Simulation summary

calcite-type MgCO3 (under uniaxial strain of -4.5% in the [1-100] direction) was studied in r²SCAN, where its volume equals 9.1 Å³/atom. In experiments on unstrained MgCO3 (R-3c), the volume is 9.29 Å³/atom (diffraction).
Within r²SCAN, Al3 As3 In2 P2 (No. 160) (under 4.5 GPa) is found to have a lattice parameter along the a axis of 4.006 angstrom, a lattice parameter c of 49.00 angstrom, a mass density of 4.368 g/cm3, an average nearest-neighbor distance of 2.395 angstrom, a shortest center-to-vertex distance in the Al coordination polyhedron of 2.319 angstrom and a distance from aluminum to the furthest atom in its first coordination sphere of 2.438 angstrom.
Mg1 S4 Te1 Zn4 (No. 160) was studied in r²SCAN, where its volume equals 21.9 Å³/atom.
Within r²SCAN, Mg1 Se3 Te2 Zn4 (No. 160) (under biaxial strain of +2% in the (0001) plane, other dimensions fixed) (remark: without LO-TO splitting) is found to have a top zone-centre optical mode of 298 cm-1.
Ge (P43212) was studied in HSE06, where its calculated E_gap equals 0.94 eV.
PbO (I4/m) was studied in PBEsol (remark: without LO-TO splitting), where its top zone-centre optical mode equals 504 cm-1.
YAgSSe (P21) was studied in HSE06 (remark: doubtful: it includes the strain energy of another functional's geometry), where its ΔE_f equals -1.49 eV per atom.
Within evGW0@r²SCAN, Cd1 Hg1 S4 Zn2 (No. 8) (under uniaxial strain of +1.5% in the [010] direction, other dimensions fixed) is found to have a calculated min. direct gap of 2.176 eV.
Within PBEsol, CaFeBiHfO6 (R3) (remark: not the ground state) is found to have a volume of 13.2 Å³/atom.
Within LDA, orthorhombic Sb2Se3 (under uniaxial strain of +2% in the [001] direction) is found to have a lowest zone-center optical phonon frequency (negative if imaginary) of 16.78 cm-1.
Ca2MgO3 (P-3m1) was studied in PBEsol, where its total (electronic + ionic) dielectric constant equals 14.8.
Within PBEsol, Au2CdSiTe4 (I-42m) is found to have a bulk elastic modulus of 55 GPa.